First-principles data

Within r²SCAN+D3(BJ), a sheet of NbS2Br2 in P-1 (1 layer) is found to have a cleavage energy of 0.25 J/m².
Nb<sub>4</sub>C<sub>4</sub>N in Cm was studied in DFT (PBE), where its volume equals 12.2 Å³ per atom.
Li<sub>2</sub>AgSb in Cmcm was studied in DFT (PBE), where its lattice constant a equals 8.091 Å, its lattice constant b equals 7.385 Å, its lattice constant c equals 5.545 Å, its density equals 4.882 g/cm³, its mean distance to the nearest neighbour equals 2.786 Å and its shortest distance between two atoms equals 2.736 Å.
The (0 1 0) surface plane of AlNbO<sub>4</sub> in Pbcn (16.9 Å film) was studied in MACE-MPA-0 (machine-learned potential), where its surface energy equals 0.91 J/m².
A film with its surfaces parallel to the (0001) planes of AuAg<sub>3</sub> (about 7 Å thick) was studied in PBE+SOC, where its computed band gap equals 0.00 eV.
Within DFT (PBEsol), the (1 1 0) surface plane of AuCu<sub>2</sub>Sn<sub>3</sub> in C2/m (12.4 Å film) is found to have a density of states within about 0.2 eV of the Fermi level of 0.427 states/eV per atom.
B2 TiOs in Pm-3m was studied in DFT (PBE), where its density of states within about 0.4 eV of the Fermi level equals 0.205 states/eV per atom.
When bulk HfSe2 (1T, P-3m1) is measured, the smallest direct gap is 2.02 eV (reflectivity). An isolated sheet of CdI2-type HfSe<sub>2</sub> (4 layers) was studied in HSE06@PBE, where its computed smallest direct gap equals 2.329 eV.
The (0 0 1) surface plane of B32 NaTl (5.8 Å film) was studied in DFT (PBE), where its mean distance to the nearest neighbour equals 3.298 Å, its distance between the film's outermost nuclei equals 4.150 Å and its shortest distance between two atoms equals 3.237 Å.
Within DFT-LDA, Ag<sub>6</sub>Cr<sub>2</sub>O<sub>8</sub>BrCl in P4mm is found to have a highest zone-centre vibration of the computed cell of 868.1 cm⁻¹.
Within DFT (PBE), a neutral N-site vacancy in ZrN in P6<sub>3</sub>/mmc (36-atom cell, Zr-rich) is found to have a defect formation energy of -0.21 eV.
InAg3O2 in R-3m was studied in r2SCAN meta-GGA, where its density of states within about 0.4 eV of the Fermi level equals 0.084 states/eV per atom.